When purple plague (AuAl2) (Fm-3m) (+2% uniaxial strain along [110]) is calculated with DFT-PBEsol, the V/N is 18.1 A^3/atom. In the lab, unstrained AuAl2 (Fm-3m) shows a volume of 18.00 Å³/atom (diffraction).

When Hg$_{6}$TeS$_{5}$ (P31m, trigonal) is calculated with DFT-HSE06, the calculated lowest direct band-gap energy E$_{dir}$ is 0.306 eV and the m$_{h}$* (harmonic average over directions) is 0.096 m0.

We ran AM05 on Sr$_{2}$In$_{6}$Cd (P$\bar{3}$m1, trigonal) (remark: doubtful: it includes the strain energy of another functional's geometry) and found that its ΔH$_{f}$ is -0.36 eV atom⁻¹.

We ran DFT-PBEsol on CV2 (P-3m1) (+2% biaxial strain in the (11-20) plane, other dimensions held) and found that its density of states within about 0.2 eV of the Fermi energy is 0.539 states/eV per atom, its mean magnitude of the group velocity on the Fermi surface is 2.022 10⁵ m/s, its ΔE vs. the undeformed cell is 14.44 meV per atom and its average in-plane normal stress (+ tensile, − compressive) is 10.42 GPa.

We ran AM05 on Pd$_{2}$AuIn$_{4}$ (C2/m, monoclinic) and found that its density of states within about 0.2 eV of the Fermi energy is 0.401 states/eV per atom.

When Hf2Sn2S5Se3 (P3m1) is calculated with HSE06+D3, the length of lattice vector a is 3.683 Å, the c-axis length is 24.69 Å, the crystal density is 5.678 g cm⁻³ and the average nearest-neighbor distance is 2.580 Å.

When Ba$_{2}$LaBiO$_{6}$ (C2/m, monoclinic) is calculated with SevenNet-0 (machine-learned potential), the ΔH$_{f}$ is -2.42 eV atom⁻¹.

When In4Hf3PbTe4 (Pm) is calculated with rVV10, the ΔH$_{f}$ is 0.04 eV atom⁻¹.